Calculated properties

CsSnIBr2 in No. 26 by r2SCAN+rVV10 => calculated electronic band gap 0.6 eV; vs observed: CsSnIBr2 (alloy, Pm-3m): band gap 1.65 eV (optical absorption onset)
Ba3InSb3 in No. 12 by BEEF-vdW => calculated electronic band gap 0.4 eV
ordered Cs0.75Rb0.25O in No. 25 by DD-r2SCANH with spin-orbit coupling => calculated electronic band gap 4.9 eV
CuInSn2P4 in No. 82 by DFT (r2SCAN) => calculated electronic band gap 0.5 eV
double perovskite Cs2InSbCl6 by hybrid DFT (HSE06) => calculated electronic band gap 1.4 eV
AlOBr (aluminum oxide bromide) in No. 59 by DFT (r2SCAN) => calculated electronic band gap 4.9 eV
CaMn2N2 in No. 164 by hybrid DFT (HSE06) => calculated electronic band gap 1.4 eV
PbS (lead monosulfide) in No. 141 by r2SCAN+rVV10 => calculated electronic band gap 1.4 eV; vs observed: PbS (NaCl type, Fm-3m): band gap 0.42 eV (300 K, direct)
La2Ge2S in R-3m by r2SCAN+rVV10 => calculated electronic band gap 0.0 eV
Si4B2As4O17 in Cm by r2SCAN+rVV10 => calculated electronic band gap 4.5 eV
Rb2CdF4 in No. 139 by hybrid DFT (HSE06) => calculated electronic band gap 5.9 eV
BaPbHf2S6 in No. 31 by hybrid DFT (HSE06) => calculated electronic band gap 1.9 eV
NaAlI4 (sodium aluminum iodide) in No. 82 by r2SCAN+rVV10 => calculated electronic band gap 4.2 eV
CaBeAsI in P-3m1 by G0W0 with spin-orbit coupling => calculated electronic band gap 2.3 eV
Na2BaBiH in No. 123 by DFT (r2SCAN) => calculated electronic band gap 0.1 eV
Ag2S (disilver sulfide) in No. 63 by hybrid DFT (HSE06) => calculated electronic band gap 1.9 eV; vs observed: Ag2S (P21/c): band gap 1.14 eV